Simulation summary

When half-Heusler MnNiSb [F-43m] is calculated with BEEF-vdW, the longitudinal sound speed is 4.62 km s⁻¹, the transverse sound velocity v_t is 2.50 km s⁻¹ and the T_D is 319 K. As measured, it has a Debye temperature of 312 K (bulk value, inelastic neutron scattering). When Li2MoO3(TeO3) [No. 14] (geometry: r2SCAN) is calculated with G₀W₀@r²SCAN, the computed VBM–CBM gap is 5.18 eV. When Sr2Bi2O5 [No. 62] (geometry: r2SCAN) is calculated with G₀W₀@r²SCAN, the computed VBM–CBM gap is 3.98 eV. We ran BLYP on 3R-CuFeO2 and found that its E_f is -1.05 eV/atom. When CuFeO2 (R-3m) is measured, the formation enthalpy is -512.9 kJ/mol (298 K). When SrO2 [No. 139] is calculated with MACE-MPA-0 (a learned potential that was trained on PBE), at its own relaxed structure and not DFT's, the E_f is -1.82 eV/atom. As measured, SrO2 (I4/mmm) has a formation enthalpy of -153.6 kcal/mol (298 K). When Cs2PdSe8 [No. 142] (after r2SCAN+rVV10 structural relaxation) is calculated with G₀W₀@r²SCAN, plus r²SCAN's shift by spin-orbit coupling, the computed VBM–CBM gap is 2.20 eV. We ran MS2 on In4Te3 [No. 58] and found that its volume is 31.4 Å3/atom. Experiment gives it a volume of 31.62 Å³/atom (diffraction). When NbMn2 Laves phase is calculated with optB86b-vdW, the length of lattice vector a is 4.777 Å and the cell parameter along the c axis is 7.860 Å. When NbMn2 (P63/mmc) is measured, a = 4.872, c = 7.975 Å (C14). When Tb3Fe5O12 [No. 230] is calculated with r²SCAN0 (remark: 4f moments left out), the net magnetization is 0.25 μB per atom. In experiments on it, the saturation moment per atom is 0.91 μB (garnet). We ran DFT (LDA) on Ca2AlTaO6 [P21/c] and found that its high-frequency relative permittivity is 4.37. When xenotime TbPO4 is calculated with HSEsol (remark: the highest polar mode's), the Γ-point TO mode frequency is 1088 1/cm. We ran BEEF-vdW on half-Heusler TiNiSn and found that its length of lattice vector a is 5.974 Å. In the lab, it shows a = 5.931 Å (half-Heusler, synchrotron powder XRD). We ran revPBE+D3 on zinc-blende CuCl [No. 216] (remark: of the electrons alone, at long wavelengths) and found that its index of refraction is 2.24 and its Δn is 0.000. Experimentally, it has a refractive index of 1.97 (nantokite). When orthorhombic YF3 is calculated with MS2, the length of lattice vector a is 6.373 Å, the b-axis length is 6.871 Å and the cell parameter along the c axis is 4.379 Å. Measurements on it find a = 6.367, b = 6.858, c = 4.393 Å (orthorhombic beta-YF3 type, 293 K, Pnma setting, X-ray diffraction, on the paper's own axes). We ran revPBE+D3 on YbP [Fm-3m] and found that its spin magnetic moment μ_S on the ytterbium atom is 0.00 Bohr magnetons. In experiments on it, the ordered moment is 0.79 μB (for Yb). When Ni2TaAl [No. 225] is calculated with rVV10, the volume is 13.6 Å3/atom.